r2SCAN run on La2Zn6Si3 (space group P-62m) finished: formation enthalpy = -0.48 eV atom⁻¹
r2SCAN run on Ag2MgGeSe2S2 (space group C2) finished: shear modulus μ = 16 GPa, modulus of elasticity = 43 GPa
r2SCAN run on Ta2VIr (space group Fm-3m) finished: B_0 = 257 GPa
HSE06 run on lithium ditungstate (Li2W2O7) (space group P-1) finished: calculated bandgap energy = 5.13 eV; vs expt.: band gap 4.03 eV (powder, UV-Vis diffuse reflectance)
r2SCAN run on Ca2Ge3O8 (space group C2/m), (22-1) surface finished: surface formation energy = 0.92 J/m²
r²SCAN+U run on CaV3O5 (space group P21/m) finished: formation enthalpy = -2.64 eV atom⁻¹
r2SCAN run on Ac5Ir2O12 (space group C2/m) finished: formation enthalpy = -2.77 eV atom⁻¹
B3LYP run on YIn(AsO4)2 (space group I-4m2) finished: volume per atom = 13.0 Å³/atom
r2SCAN run on Lu12Sb3AsO28 (space group C2/m), (30-1)-oriented surface finished: ionization potential = 6.17 eV
r2SCAN run on Dy5Hf3N8 (space group R-3m) finished: elongation of the Wulff polyhedron = 1.01, equilibrium morphology flatness = 1, dominant facet family's share of the equilibrium crystal shape (ECS) area = 100 %, area-weighted mean surface energy from the Wulff construction = 1.38 J/m², E_form (5 nm NP) = -1.837 eV atom⁻¹, sphericity Ψ of the equilibrium particle shape = 0.81
RPA on RPBE's orbitals, for r²SCAN's lowest face run on NdCo2B2 (space group I4/mmm) finished: surface energy γ (RPA) = 2.24 J/m²
PET-MAD run on Sc4NiAg3 (space group P4/mmm), temperature: 1200 finished: spread in axial thermal expansivity (largest minus smallest) from 300 to 1200 K, by molecular dynamics with a foundation-model potential = 1.4 ×10⁻⁶ K⁻¹
r²SCAN, against HSE06's band edges run on Sc3Ga5O12 (space group Ia-3d), Ni_i finished: defect donor level below the conduction band edge = 0.79 eV, deepest defect transition level, from the nearer of the VBM and CBM = 2.68 eV
r2SCAN run on antiperovskite Tb3AlC, (100)-oriented surface finished: surface formation energy = 1.16 J/m²
r²SCAN+rVV10 run on Li2TaO3 (space group Immm) finished: calculated density = 7.46 g/cm^3, energy relative to the most stable decomposition products = 99 meV/atom, atomization energy per atom = 5.96 eV atom⁻¹, total DOS at the Fermi energy = 0.18 per eV per atom
r²SCAN+rVV10 run on AuGa3(NO2)4(NO3)16 (space group C2) finished: formation enthalpy = -0.40 eV atom⁻¹
r2SCAN run on 1T-MnSe2 (space group P-3m1) finished: volume per atom = 22.2 Å³/atom; vs expt.: MnSe2 (Pa-3): volume 22.02 Å³/atom (diffraction)
HSE06 run on Sr2CaTi3O9 (space group P4/mmm) finished: calculated E_g^dir = 3.78 eV, calculated electronic band gap E_g with SOC included = 3.34 eV
r²SCAN+rVV10 run on olivine LiScGeO4 finished: formation enthalpy = -2.74 eV atom⁻¹
LDA run on hexagonal perovskite Ba5Ta4O15 finished: volume per atom = 13.7 Å³/atom; vs expt.: volume 14.23 Å³/atom (diffraction)
r2SCAN run on arsenopyrite-type RuSbS finished: volume per atom = 18.5 Å³/atom
r2SCAN run on Sc3Ir4Zn (space group P4/mmm) finished: shear modulus μ = 90 GPa, modulus of elasticity = 234 GPa
r2SCAN run on LiPd7As2 (space group I4/mmm), interstitial H finished: binding energy for single-H insertion = 0.25 eV, volume occupied by a single inserted H atom = 2.0 Å3, ΔM_tot of the cell on adding one H atom = 0.00 Bohr magnetons
r²SCAN+rVV10 run on CdInBr3 (space group Pnma) finished: net spin moment = 0.00 μ_B/atom